With r2SCANh, we obtain for zinc-blende CdTe in F-43m (remark: without LO-TO splitting) an ω_max(Γ) of 137 cm⁻¹. Measurements on it find a highest zone-centre phonon of 141 cm⁻¹ (Raman scattering). With optB86b-vdW, we obtain for calcite-type CdCO₃ a V/N of 11.6 Å³ per atom. In experiments on it, the volume is 11.39 Å³/atom (diffraction).